First-principles data

Experiment gives unstrained SbSBr (Pnma) a volume of 26.01 Å³/atom (diffraction). With PBE+D3(BJ), we obtain for orthorhombic SbSBr [Pnma] ((001)-plane biaxial strain: +1.5%) a volume of 26 Å³ per atom. With LDA+U, we obtain for tetragonal ordered Sr0.5Ca0.5NbO3 [P4/mmm] a volume of 12 Å³ per atom. Experiment gives NiSi (Pnma) a volume of 12.10 Å³/atom (diffraction). Calculations on MnP-type NiSi [Pnma] with PBEsol yield a volume of 12 Å³ per atom. With PBE, we obtain for spherocobaltite (CoCO3) (spins antiparallel between neighbouring (10-10) planes) a largest spin moment on one atom of 2.591 μB and an energy relative to the ferromagnetic start of -13.49 meV per Co atom. Calculations on orthorhombic NbWSiGe [Pmm2] with r2SCAN yield a density of states within about 0.2 eV of the Fermi level of 0.490 states/eV per atom. Calculations on TiSiO4 [F-43m] with PBE yield a lowest optical phonon at the zone centre (negative if imaginary) of 21.94 cm⁻¹, a mean electronic relative permittivity of 2.600, a long-wavelength refractive index (mean over directions) of 1.612 and a birefringence (extraordinary less ordinary index) of 0.000. Calculations on a freestanding sheet of SnNbSe4 with PW91 (remark: doubtful) yield a work function of 5.4 eV. Calculations on monoclinic MnCdPI [Cm] with PBEsol yield a formation energy of -0.1 eV per atom. With r2SCAN, we obtain for NbN [Fm-3m] (remark: without LO-TO splitting) a highest zone-center phonon of 384 cm⁻¹. With PET-OMAD-S (machine-learned potential), we obtain for ZrHfC2 [R-3m] (on the lattice of ZrTaC2) a lowest optical phonon at the zone centre (negative if imaginary) of 173.6 cm⁻¹. With PET-MAD-S 1.6 (machine-learned potential), we obtain for orthorhombic Al12NbTa2Ti [Pmmm] a formation energy of -0.4 eV per atom. Calculations on a freestanding sheet of ordered GeS0.5Se0.5 with HSE06 yield an ionization energy of 5.0 eV. Calculations on hexagonal CoRh [P-6m2] with PBE yield a density of states at the Fermi level of 1.044 states/eV per atom, a mean Fermi velocity of 3.719 10⁵ m/s, a spin polarisation near the Fermi level of -27.58 % and a largest spin moment on one atom of 1.912 μB. With SevenNet-l3i5 (machine-learned potential), we obtain for tetragonal IrSrBaO4 [I4mm] an elastic constant C44 of 39.32 GPa, a Poisson's ratio (Hill average) of 0.307, a longitudinal speed of sound in a polycrystal of 4.874 km/s, a transverse speed of sound in a polycrystal of 2.571 km/s and an elastic Debye temperature of 346.0 K. Calculations on orthorhombic Co4FeNdSi3 [Cmcm] with PBE yield a formation energy of -0.5 eV per atom. Calculations on hexagonal AuMgP [P-62m] (cell parameters taken from MgAgP) with PBEsol yield a density of states within about 0.2 eV of the Fermi level of 0.162 states/eV per atom.